Computed values

[PBE0@PBE] WMoS4 (tungsten molybdenum sulfide) (Cm), nanosheet, 1 ML: calculated smallest direct gap = 3.065 eV [experimental value: bulk Mo0.5W0.5S2 (alloy, 2H, P63/mmc): smallest direct gap = 1.94 eV (80 K, reflectance spectroscopy)]